Within PET-OMat-S (machine-learned potential), TiNbN₂ in P2/m is found to have a modulus of rigidity (Hill average) of 119.3 GPa, a Young's modulus (Voigt–Reuss–Hill average) of 312.0 GPa, a VRH Poisson's ratio of 0.307, a polycrystalline P-wave velocity of 7.951 km s⁻¹, a v_t (polycrystal) of 4.195 km s⁻¹ and a θ_D from elastic constants of 641.1 K.

Within PET-OMat-S (machine-learned potential), Fe₃CoPt₄Ni₄ in Pmm2 (+2% uniaxial deformation along [100]) is found to have a V/N of 12.9 Å³ per atom.

CdZn₃S₂Se₂ in P3m1 ((0001) plane strained biaxially by -2.4%) was studied in PBE, where its wavenumber of the lowest-lying optical phonon at the Brillouin zone centre (negative if imaginary) equals 32.49 cm^-1.

AlAs in Pa-3 was studied in HSE06, where its calculated lowest direct band-gap energy E_dir equals 0.994 eV. In the lab, AlAs (F-43m) shows a smallest direct gap of 3.01 eV (300 K).

Ag₂ZnO₄ in I4₁/amd (using the Cu₂ZnO₄ cell parameters) was studied in PBEsol (remark: doubtful), where its calculated lowest direct band-gap energy E_dir equals 0.869 eV.

Within PBEsol, WO₃ in Cmcm (-3% [100] uniaxial strain, lateral dimensions fixed) (remark: doubtful) is found to have a hole conductivity effective mass (directional harmonic mean) of 1.603 m₀.

PVO₃ in P4mm (P = 5 GPa) was studied in PBE, where its density of states N(E) averaged over approximately E_F ± 0.2 eV equals 0.385 states/eV per atom, its spin polarization around the Fermi energy equals 52.87 % and its largest atomic spin magnetic moment equals 1.147 Bohr magnetons.

Within PET-OMat-S (machine-learned potential), B2 ZnAu is found to have a V/N of 16.2 Å³ per atom. In the lab, it shows a volume of 15.48 Å³/atom (diffraction).